HSE06+D3 gives monoclinic SbSBr (C2/m) (at a pressure of 8 GPa) a calculated direct band gap of 2.045 eV. Experimentally, SbSBr (Pnma) at ambient pressure has a band gap of 2.2 eV. HSE predicts that trigonal AlIn3P2As2 (P3m1) (uniaxial strain ε = -1.5% along [1-100]) has a calculated direct band gap of 1.072 eV, an E_strain of 1.687 meV/atom and a uniaxial stress (+ tensile, − compressive) of -1.397 GPa. HSE predicts that rhombohedral Ga3InCd2O8 (R-3m) has a calculated direct band gap of 3.098 eV. r²SCAN gives Hg2Zn2Se3Te (Pm) (on the lattice of Cd2Zn2Se3Te) a calculated direct band gap of 0.250 eV. DFT-LDA gives zinc-blende ZnSe (F-43m) (-1.5% uniaxial strain along [001]) a calculated direct band gap of 1.222 eV. Experiment gives unstrained ZnSe (F-43m) a band gap of 2.8 eV (0 K). HSE predicts that tetragonal AlGa2In2As5 (I-4m2) has a calculated direct band gap of 1.065 eV and a directionally averaged hole effective mass (harmonic mean) of 0.137 m0. DFT-LDA gives orthorhombic Ga2BAs3 (Imm2) (lattice parameters set to Ga2BP3 values) a calculated direct band gap of 0.799 eV. GGA-PBEsol predicts that tetragonal NbGaO4 (I-4) (lattice parameters set to GaVO4 values) has a calculated direct band gap of 4.840 eV. HSE predicts that tetragonal Al3In2As5 (I-4m2) has a calculated direct band gap of 1.732 eV. HSE gives monoclinic Na4H4TeSSe2 (Cm) a calculated direct band gap of 3.627 eV and a directionally averaged hole effective mass (harmonic mean) of 1.220 m0. HSEsol gives SnSi3Ge4 (Pm) a calculated direct band gap of 0.963 eV. r²SCAN gives orthorhombic AlGa3N4 (Amm2) (uniaxial [001] strain of +3%, laterally clamped) a calculated direct band gap of 2.404 eV. Measurements on AlGa3N4 (alloy, P63mc) find a band gap of 3.95 eV (film, 106 nm, 300 K, spectroscopic ellipsometry). DD-RSH-CAM predicts that monoclinic BiO2 (C2/c) (uniaxial strain ε = -2.4% along [100]) has a calculated direct band gap of 2.981 eV. When unstrained BiO2 (monoclinic, C2/c) is measured, the optical gap is 2.0 eV (powder, UV-Vis diffuse reflectance). r²SCAN gives tetragonal Ag2SrS2 (I41/amd) a calculated direct band gap of 2.473 eV. HSE gives LaCoH6 (R-3m) (-1% biaxial strain in the (0001) plane) a calculated direct band gap of 3.428 eV. HSE gives triclinic Tl2SeSO5 (P1) a calculated direct band gap of 4.502 eV. CAM-B3LYP+SOC predicts that rhombohedral Al2In2P3As (R3m) has a calculated direct band gap of 4.125 eV. DD-RSH-CAM predicts that GaAlBSb3 (C2221) has a calculated direct band gap of 0.983 eV. GW (G₀W₀@HSE06) gives rhombohedral Ge3Si (R3m) (+2% biaxial strain parallel to (0001), zero out-of-plane strain) a calculated direct band gap of 0.871 eV. TASK predicts that orthorhombic Hg3MgS2Te2 (Amm2) (lattice parameters set to CdHg3S2Te2 values) has a calculated direct band gap of 0.655 eV. PBE0-1/3 predicts that triclinic SnInAgTe3Se (P1) has a calculated direct band gap of 2.614 eV. PBEsol+D3 gives InGa2Al3P6 (P-4m2) a calculated direct band gap of 1.530 eV. GGA-PBEsol gives cubic CaGeF6 (Fm-3m) (lattice parameters set to CaTiF6 values) a calculated direct band gap of 5.954 eV. HSE predicts that rhombohedral Al3RhS6 (R-3) (uniaxial [0001] strain of +1.6%, laterally clamped) has a calculated direct band gap of 2.150 eV. GW (G₀W₀@r²SCAN) predicts that hexagonal SrTe (P63/mmc) (uniaxial strain ε = -1.2% along [11-20]) has a calculated direct band gap of 3.448 eV. Measurements on unstrained SrTe (Fm-3m) find a smallest direct gap of 3.6 eV (optical spectroscopy). SCAN+rVV10 gives rhombohedral NiPtTi2Ge2 (R3m) a calculated direct band gap of 1.387 eV. HSE12s predicts that orthorhombic GaIn4As5 (Imm2) (uniaxial strain ε = -3% along [100]) has a calculated direct band gap of 0.479 eV. Measurements on In0.8Ga0.2As (alloy, zinc blende, F-43m) find a band gap of 0.51 eV (film, 300 K, photoluminescence). HSE predicts that Al2MgO4 spinel (Fd-3m) (-3% biaxial strain parallel to (110), zero out-of-plane strain) has a calculated direct band gap of 7.717 eV. evGW0@r²SCAN predicts that trigonal AlSiCN (P3m1) (at a pressure of 2 GPa) has a calculated direct band gap of 6.112 eV. HSE gives MgGa2Te4 (P-42m) a calculated direct band gap of 1.448 eV. DD-r²SCANH gives alpha-GeSe (Pnma) a calculated direct band gap of 1.415 eV. When it is measured, the smallest direct gap is 1.15 eV (single crystal, room-temperature absorption). r²SCAN+rVV10 predicts that TiSe2Br2 (C2/m) (on the lattice of ZrSe2Br2) has a calculated direct band gap of 0.969 eV.